Simulation summary

Crystal & Symmetry & System & Functional & Cell volume per atom [Å³/atom] & expt. \\
\hline
MoRuSi & F-43m & - & PBE & 16.3 & - \\
AlLaSe3 & I-4m2 & - & PET-OMat-S+D3(BJ) (machine-learned potential) & 29.2 & - \\
ordered Sc0.8Al0.2N & Immm & biaxially strained by +1.6% in the (010) plane & PET-MAD-S 1.6 (machine-learned potential) & 11.0 & - \\
galena (lead monosulfide) & - & - & WC & 25.6 & volume 25.91 Å³/atom (150 K, diffraction) \\
ScAlO3 & R32 & - & PBEsol & 10.0 & ScAlO3 (Pnma): volume 9.30 Å³/atom (293 K, diffraction) \\
ordered Ba0.5Sr0.5TiO3 & Fm-3m & - & PBE & 12.7 & - \\
Bi2MgO5 & Cmcm & at 9 gigapascals & PBEsol & 14.3 & - \\
Ti4C3N & R-3m & biaxially strained by -0.75% in the (0001) plane & AM05 & 9.6 & - \\